| formula | space group | case | measured | method | remark | result |
|---|---|---|---|---|---|---|
| Mg4AlSn | P4/mmm | - | - | PET-MAD-S 1.6 (machine-learned potential) | - | lowest optical phonon at the zone centre (negative if imaginary) 99.99 cm⁻¹ |
| La2Rh | P-3m1 | - | - | PET-OMat-S (machine-learned potential) | - | elastic constant C44 5.18 GPa; Poisson's ratio (Hill average) 0.302; longitudinal speed of sound in a polycrystal 2.332 km/s; transverse speed of sound in a polycrystal 1.242 km/s; elastic Debye temperature 127.8 K |
| MoN | P63/mmc | -1.2% biaxial strain in the (10-10) plane | unstrained MoN (P63mc): volume = 10.01 Å³/atom (diffraction) | GGA-PBEsol | - | volume 9.7 Å³ per atom |
| WCo3Al2 | P4/mmm | (001) plane strained biaxially by +1.5% | - | GGA-PBEsol | - | volume 11.9 Å³ per atom |
| SrY2P | R-3m | - | - | TPSS | - | density of states within about 0.2 eV of the Fermi level 1.052 states/eV per atom; mean Fermi velocity 2.320 10⁵ m/s |
| ordered In0.2Ga0.8N | I-4m2 | - | - | GGA-PBEsol | without LO-TO splitting | top optical phonon 676 cm⁻¹ |
| Ti4GaSn | P-6m2 | (11-20) plane strained biaxially by -3% | - | r²SCAN+SOC | - | density of states within about 0.2 eV of the Fermi level 0.886 states/eV per atom; energy relative to the unstrained cell 25.20 meV/atom; mean in-plane stress, positive in tension -8.430 GPa |
| RbCuSe | P6_3/mmc | - | - | HSE06 hybrid DFT | - | volume 26.5 Å³ per atom |